1. Ti2Hf5C7 (R3m, no. 160): DFT-HSE06 volumetric mass density 8.505 g/cm^3, nearest-neighbor distance averaged over all atoms 2.099 Å, cell length a 3.555 Å, unit-cell parameter c 57.38 Å, Hf-site bond length averaged over the 4 nearest neighbours 2.166 Å
2. BaSnTe2 (R-3m, no. 166): DFT-r2SCAN volumetric mass density 5.537 g/cm^3, nearest-neighbor distance averaged over all atoms 3.322 Å, cell length a 4.753 Å, unit-cell parameter c 23.52 Å, Ba-site bond length averaged over the 6 nearest neighbours 3.482 Å
3. K2SeCl4 (I4/mmm, no. 139): DFT-HSE06 volumetric mass density 2.266 g/cm^3, nearest-neighbor distance averaged over all atoms 2.689 Å, cell length a 7.237 Å, unit-cell parameter c 8.367 Å, Se-site bond length averaged over the 4 nearest neighbours 2.442 Å
4. ScGa4AlSb6 (P3m1, no. 156): DFT-r2SCAN volumetric mass density 4.982 g/cm^3, nearest-neighbor distance averaged over all atoms 2.675 Å, cell length a 4.366 Å, unit-cell parameter c 21.83 Å, Sb-site bond length averaged over the 4 nearest neighbours 2.694 Å
5. MoAsP (C2/m, no. 12): DFT-r2SCAN volumetric mass density 7.007 g/cm^3, nearest-neighbor distance averaged over all atoms 2.486 Å, cell length a 8.777 Å, unit-cell edge length b 3.252 Å, unit-cell parameter c 7.597 Å, conventional-cell β 118.1 degrees
6. SrPbO2 (P4mm, no. 99): r2SCAN+rVV10 volumetric mass density 7.768 g/cm^3, nearest-neighbor distance averaged over all atoms 2.361 Å, avg. distance from Pb to its 4 NNs 2.327 Å, avg. distance from Sr to its 4 NNs 2.463 Å
7. Cu3N (P6322): DFT-PBEsol volumetric mass density 7.996 g/cm^3, nearest-neighbor distance averaged over all atoms 1.960 Å, cell length a 4.729 Å, unit-cell parameter c 4.389 Å, Cu-site bond length averaged over the 2 nearest neighbours 1.960 Å [experimental value: Cu3N (Pm-3m): density = 5.84 g/cm³ (298 K)]
8. CsAgSe (P63/mmc, no. 194): DFT-HSE06 volumetric mass density 5.381 g/cm^3, nearest-neighbor distance averaged over all atoms 3.031 Å, cell length a 4.598 Å, unit-cell parameter c 10.78 Å, Cs-site bond length averaged over the 12 nearest neighbours 3.783 Å
9. LaAg4In2 (I4/mmm): DFT-r2SCAN volumetric mass density 8.887 g/cm^3, nearest-neighbor distance averaged over all atoms 2.853 Å, cell length a 7.215 Å, unit-cell parameter c 5.743 Å, Ag-site bond length averaged over the 9 nearest neighbours 2.982 Å
10. cubic BaCl2: DFT-r2SCAN volumetric mass density 3.507 g/cm^3, nearest-neighbor distance averaged over all atoms 3.175 Å, cell length a 7.333 Å, avg. distance from Ba to its 8 NNs 3.175 Å [experimental value: a = 7.34 Å (fluorite); BaCl2 (Pnma): density = 3917 kg/m³, or 3.917 g/cm³]
11. CaNi2Si (Pmmn, no. 59): DFT-r2SCAN volumetric mass density 4.583 g/cm^3, nearest-neighbor distance averaged over all atoms 2.448 Å, cell length a 3.950 Å, unit-cell edge length b 6.368 Å, unit-cell parameter c 5.346 Å, Ca-site bond length averaged over the 14 nearest neighbours 3.182 Å
12. L12 ZrRh3: DFT-PBEsol volumetric mass density 11.15 g/cm^3, nearest-neighbor distance averaged over all atoms 2.761 Å, cell length a 3.905 Å, Rh-site bond length averaged over the 12 nearest neighbours 2.761 Å [experimental value: a = 3.887 Å (Cu3Au-type, rhodium-rich limit of homogeneity range)]
13. PtLi3 (Pmmm, no. 47): DFT-r2SCAN volumetric mass density 6.176 g/cm^3, nearest-neighbor distance averaged over all atoms 2.468 Å, cell length a 2.758 Å, unit-cell edge length b 3.966 Å, unit-cell parameter c 5.307 Å, Li-site bond length averaged over the 12 nearest neighbours 2.762 Å
14. Li2LuAlO4 (I-42m): DFT-r2SCAN volumetric mass density 5.783 g/cm^3, nearest-neighbor distance averaged over all atoms 1.861 Å, cell length a 4.981 Å, unit-cell parameter c 6.476 Å, Lu-site bond length averaged over the 8 nearest neighbours 2.489 Å
15. NbTaMo4 (Cmmm, no. 65): DFT-r2SCAN volumetric mass density 11.14 g/cm^3, nearest-neighbor distance averaged over all atoms 2.746 Å, cell length a 4.511 Å, unit-cell edge length b 9.634 Å, unit-cell parameter c 4.511 Å, Ta-site bond length averaged over the 8 nearest neighbours 2.791 Å
16. AgAlTe2 (P-4m2): DFT-r2SCAN volumetric mass density 5.272 g/cm^3, nearest-neighbor distance averaged over all atoms 2.686 Å, cell length a 4.323 Å, unit-cell parameter c 6.573 Å, Al-site bond length averaged over the 4 nearest neighbours 2.655 Å
17. NaScS2 (P-3m1, no. 164): DFT-r2SCAN volumetric mass density 2.695 g/cm^3, nearest-neighbor distance averaged over all atoms 2.671 Å, cell length a 3.730 Å, unit-cell parameter c 6.753 Å, Sc-site bond length averaged over the 6 nearest neighbours 2.600 Å
18. La4CoIr3Ge4 (I-42m, no. 121): DFT-r2SCAN volumetric mass density 9.364 g/cm^3, nearest-neighbor distance averaged over all atoms 2.687 Å, cell length a 6.013 Å, unit-cell parameter c 14.53 Å, avg. distance from Co to its 4 NNs 2.455 Å, avg. distance from Ir to its 4 NNs 2.550 Å
19. TlInMo2O8 (P-3m1, no. 164): DFT-HSE06 volumetric mass density 4.640 g/cm^3, nearest-neighbor distance averaged over all atoms 1.886 Å, cell length a 5.858 Å, unit-cell parameter c 7.698 Å, Tl-site bond length averaged over the 20 nearest neighbours 3.506 Å
20. BaCdBiH (P3m1): DFT-HSE06 volumetric mass density 6.998 g/cm^3, nearest-neighbor distance averaged over all atoms 2.387 Å, cell length a 4.851 Å, unit-cell parameter c 5.354 Å, average distance from the Cd site to its first coordination shell 1.910 Å
21. wurtzite-stannite Cu2HgGeS4 (Pmn21, no. 31): DFT-r2SCAN volumetric mass density 5.513 g/cm^3, nearest-neighbor distance averaged over all atoms 2.297 Å, cell length a 7.705 Å, unit-cell edge length b 6.544 Å, unit-cell parameter c 6.315 Å, avg. distance from Ge to its 4 NNs 2.251 Å [experimental value: density = 5.5185 g/cm³ (high-temperature orthorhombic, calculated from X-ray cell), a = 7.688, b = 6.556, c = 6.314 Å (X-ray powder diffraction, on the paper's own axes)]
22. Sc2Co2MnFeGe4 (C222): DFT-r2SCAN (remark: not the ground state) volumetric mass density 6.548 g/cm^3, nearest-neighbor distance averaged over all atoms 2.504 Å, cell length a 5.390 Å, unit-cell edge length b 10.63 Å, unit-cell parameter c 5.389 Å, avg. distance from Fe to its 4 NNs 2.390 Å
23. Zr6C3N2 (C2/m, no. 12): DFT-r2SCAN volumetric mass density 6.652 g/cm^3, nearest-neighbor distance averaged over all atoms 2.247 Å, cell length a 5.736 Å, unit-cell edge length b 9.911 Å, unit-cell parameter c 5.701 Å, conventional-cell β 109.6 degrees
24. Al2W5 (R-3m, no. 166): DFT-r2SCAN volumetric mass density 14.82 g/cm^3, nearest-neighbor distance averaged over all atoms 2.643 Å, cell length a 4.461 Å, unit-cell parameter c 18.98 Å, Al-site bond length averaged over the 8 nearest neighbours 2.750 Å